Computed values

VCsOBr<sub>2</sub>Cl<sub>2</sub> (space group C2) by WC => volume per atom 30 Å3/atom
chalcopyrite ZnSiP2 (space group I-42d) by PBEsol => volume per atom 19 Å3/atom
Hf2BiN (space group P63/mmc) by r²SCAN+SOC => volume per atom 18 Å3/atom
sodium cadmium thorium telluride (Na<sub>2</sub>CdThTe<sub>4</sub>) (space group P2/m) by PBEsol => volume per atom 31 Å3/atom
CaMgAgY intermetallic (space group F-43m), ε_[110] = +1.2%, uniaxial by HSE06 => volume per atom 27 Å3/atom
tungsten ruthenium carbide (WRu<sub>3</sub>C<sub>4</sub>) (space group R3m) by r2SCAN => volume per atom 12 Å3/atom
indium nitride (space group F-43m), biaxially strained by -4.5% in the (110) plane by HSE06 => volume per atom 15 Å3/atom [observed: unstrained InN (P63mc): volume 15.39 Å³/atom (diffraction)]
indium aluminum arsenide (In<sub>5</sub>AlAs<sub>6</sub>) (space group P-4m2) by PBEsol => volume per atom 27 Å3/atom
La<sub>3</sub>P<sub>2</sub>Se (space group C2/m) by PET-OMat-S (machine-learned potential) => volume per atom 28 Å3/atom
Zn<sub>3</sub>Mg<sub>2</sub>Se<sub>4</sub>Te (space group Imm2), P = 2 GPa by SevenNet-0 (machine-learned potential) => volume per atom 25 Å3/atom
zinc molybdate (space group P2<sub>1</sub>/c), biaxially strained by -1% in the (001) plane by PBEsol => volume per atom 26 Å3/atom [observed: unstrained ZnMoO4 (P-1): volume 14.27 Å³/atom (diffraction)]
Ga (space group Cmcm) by MS-PBEl => volume per atom 18 Å3/atom [observed: volume 18.68 Å³/atom (257 K, diffraction)]
strontium cobalt ruthenium germanide (SrCoRuGe<sub>2</sub>) (space group I-4m2) by r²SCAN+rVV10 => volume per atom 18 Å3/atom
Au<sub>3</sub>Rb<sub>2</sub>KCs<sub>3</sub>Cl<sub>3</sub> (space group Cm) by PBEsol => volume per atom 39 Å3/atom
LaTi2CoIr (space group Cmcm) by r2SCAN => volume per atom 19 Å3/atom
orthorhombic palladium monosilicide, ε_[001] = -3.6%, uniaxial by HSE06 => volume per atom 15 Å3/atom [observed: unstrained PdSi (Pnma): volume 14.51 Å³/atom (diffraction)]